DFT results

PBEsol gives one-dimensional long-period superstructure Cu3Pd (space group No. 123) (at 1.5 GPa) a volumetric change of -0.822 %.
PBE0@PBE gives Mg2ZnO3 (space group P-3m1) (-1% biaxial strain in the (0001) plane) a calculated smallest valence-to-conduction band gap at the same k-point of 4.876 eV.
r2SCAN gives SnSiO4 (space group P63mc) (remark: doubtful) a direction-averaged hole mass mh (harmonic mean) of 2.832 mₑ.
PBEsol predicts that CdMgTe2 (space group No. 160) (remark: doubtful) has a mean electronic dielectric constant ε∞ of 7.029.
PBE predicts that NbLaPb2O6 (space group No. 25) has an average volume per atom of 18.4 Å3/atom.
r2SCAN gives V3TiO8 (space group No. 65) a net magnetization of 0.25 μB per atom.
PBEsol gives AlY3O6 (space group No. 146) a ΔHf of -3.43 eV per atom.
PBEsol predicts that Zr2Lu2O7 (space group No. 227) (fixed Sc2Zr2O7 cell) has a mean nearest-neighbour (NN) spacing of 2.084 Å and an average distance from the Lu site to its 8 nearest neighbors of 2.333 Å.
PBEsol gives Ti2WZrN4 (space group No. 164) an electronic DOS in a window of about ±0.2 eV centered on the Fermi energy of 0.548 states/eV per atom.
PBE gives NiCoRu2Si8 (space group No. 10) a ΔHf of -0.34 eV per atom.
PBEsol gives B1 lead monotelluride (+1% (001) biaxial strain) a strain energy of 2.577 meV per atom and a mean in-plane normal stress in the tension-positive convention of 1.214 GPa.
HSE06@PBE gives HfAl2PbO6 (space group No. 123) (at 6 GPa) a calculated bandgap of 3.45 eV.
PET-OMat-S (machine-learned potential) gives HfTi2Si3 (space group Cmmm) a ΔHf of -0.48 eV per atom.
r2SCAN predicts that SiC4 (space group No. 160) has a calculated smallest valence-to-conduction band gap at the same k-point of 3.010 eV.
PET-OMat-S (machine-learned potential) predicts that NbAlB4 (space group Pmmm) has a bulk modulus K of 235 GPa.
PBE predicts that InI3O9 (space group No. 173) has an average volume per atom of 17.1 Å3/atom. Experiment gives it a volume of 15.97 Å³/atom (293 K, diffraction).
r2SCAN predicts that R8 Si (space group R-3) (+1% biaxial strain in the (0001) plane, other dimensions held) has a calculated bandgap of 0.00 eV. Experiment gives unstrained Si (diamond cubic, Fd-3m) a band gap of 1.12 eV (300 K, absorptance spectroscopy with Tauc analysis).
PBEsol+D3(BJ) predicts that 4H-carborundum (initialized in the P63mc phase) has an average volume per atom of 10.3 Å3/atom. When SiC (R3m) is measured, the volume is 10.36 Å³/atom (diffraction).
r2SCAN predicts that ZrSi3O8 (space group No. 71) has an average volume per atom of 9.1 Å3/atom.
PBEsol gives Hg5SSe2Te2 (space group No. 160) an average volume per atom of 30.3 Å3/atom.
vdW-DF-C09 gives Fe2Sr2OS2F2 (space group No. 139) a net magnetization of 0.80 μB per atom.
r²SCAN+SOC predicts that W2ZrN3 (space group No. 139) has an average volume per atom of 10.7 Å3/atom.
mBJ gives HfNiO3 (space group No. 161) (remark: doubtful) a direction-averaged hole mass mh (harmonic mean) of 4.978 mₑ.
HSE06 gives ZnHgSSe (space group No. 156) (-0.8% (0001) biaxial strain) a calculated bandgap of 0.80 eV.
LDA gives CsMnP (space group P4/nmm) (no spin) an electronic DOS in a window of about ±0.4 eV centered on the Fermi energy of 1.295 states/eV per atom.
PBE gives PbGeP2 (space group No. 122) a ΔHf of 0.07 eV per atom.
LDA gives Ga4P (space group No. 215) an electronic DOS in a window of about ±0.2 eV centered on the Fermi energy of 0.351 states/eV per atom.
PBEsol gives PbRbI2Br (space group No. 123) (at 4 GPa) a lattice constant a of 5.957 Å, a c of 5.544 Å, a density ρ of 5.287 g cm⁻³, a mean nearest-neighbour (NN) spacing of 3.114 Å, a shortest Rb–neighbor distance in the first coordination shell of 4.069 Å and a longest Rb bond length in the first coordination shell of 4.212 Å.
PBE predicts that Ti2CaBaO6 (space group No. 6) (remark: doubtful: it includes the strain energy of another functional's geometry) has a ΔHf of -3.08 eV per atom.
r2SCAN gives sylvanite (AgAuTe4) a lowest optical phonon frequency at Γ (imaginary shown as negative) of 42.67 cm-1.
r²SCAN+rVV10 predicts that W3TaSe4Te4 (space group No. 156) has a ΔHf of -0.39 eV per atom.
PBE gives In3Sc2Y3N8 (space group No. 6) (uniaxially strained by +1.5% along [010]) a lattice constant a of 6.402 Å, a lattice parameter b of 3.741 Å, a c of 10.96 Å, a density ρ of 5.146 g cm⁻³, a mean nearest-neighbour (NN) spacing of 2.174 Å and a shortest Sc–neighbor distance in the first coordination shell of 2.089 Å.